Simulation summary

PBEsol gives SiGe in P-4m2 (+2% uniaxial strain along [100]) (remark: doubtful: the gap is so narrow that the bands may be crossed or inverted) a calculated band gap of 0.14 eV. In experiments on Si0.5Ge0.5 (alloy, amorphous), the optical gap is 1.43 eV (film, hydrogenated a-Si,Ge:H, about 50 at.% Ge, magnetron sputtered, Tauc plot). PBEsol predicts that tin monotelluride (SnTe) in Pnma has a ρ_calc of 6.789 g cm⁻³, an average nearest-neighbor distance of 2.958 angstrom, a lattice parameter a of 8.474 angstrom, a b of 4.406 angstrom, a unit-cell parameter c of 6.454 angstrom and a mean distance d_avg of the 8 nearest atoms from the Sn site of 3.307 angstrom. Experimentally, SnTe (Fm-3m) has a density of 6.48 g/cm³. PBEsol gives ordered SrSe0.25Te0.75 in Cmmm a hole effective mass (harmonic mean over directions) of 0.366 m_e, a G_H of 23.34 GPa, a Hill-averaged Young's modulus of 58.05 GPa, a ν (Hill average) of 0.243 and a polycrystalline longitudinal elastic wave velocity v_l of 3.749 km s⁻¹. PET-MAD-S 1.6 (machine-learned potential) gives Cd5HgS5Se in P3m1 a min. optical phonon freq. at Γ (imag. as negative) of 19.68 1/cm, a mean κ_lat (T = 300 K) of 1.736 W m⁻¹ K⁻¹, a basal-plane (⊥ c) lattice thermal conductivity at room temperature of 2.188 W m⁻¹ K⁻¹, a lattice thermal conductivity κ_L along c at room temperature of 0.832 W m⁻¹ K⁻¹ and a direction-averaged lattice contribution to the thermal conductivity at room temperature with every element isotopically pure of 1.784 W m⁻¹ K⁻¹. LDA gives ScZn2BiO6 in R3 (remark: doubtful: it includes the strain energy of another functional's geometry) a ΔH_f of -2.07 eV/atom. LDA predicts that Hf2MnFeRu4 in I4/mmm has a volume of 14.2 Å³/atom. PET-OMat-S+D3(BJ) (machine-learned potential) predicts that 1T-HfSe2 in P-3m1 (at 6 GPa) (remark: without LO-TO splitting) has a highest Γ-point phonon frequency of 236 1/cm. PBEsol predicts that Ca4AsSbO in I4mm ((100)-plane biaxial strain: +1.6%) has a min. optical phonon freq. at Γ (imag. as negative) of 84.80 1/cm. r2SCAN predicts that CuIn2 in P4/nmm has a ρ_calc of 7.917 g cm⁻³, an average nearest-neighbor distance of 2.839 angstrom, a lattice parameter a of 3.198 angstrom, a unit-cell parameter c of 12.03 angstrom and a mean distance d_avg of the 9 nearest atoms from the Cu site of 2.678 angstrom. B1WC gives ordered AlP0.5Sb0.5 in Pmn21 (at the lattice parameters of Ga2PSb) a calculated direct band gap of 1.281 eV. PET-OMat-S (machine-learned potential) gives BaSrAsI in R3m an elastic stiffness coefficient c44 of 13.28 GPa, a ν (Hill average) of 0.251, a polycrystalline longitudinal elastic wave velocity v_l of 3.081 km s⁻¹, a v_t (polycrystal) of 1.777 km s⁻¹ and an elastic Debye temperature θ_D of 172.0 K. optB88-vdW predicts that Cu3SbS4 in P-43m has a volume of 20.5 Å³/atom. Measurements on Cu3SbS4 (I-42m) find a volume of 19.55 Å³/atom (diffraction).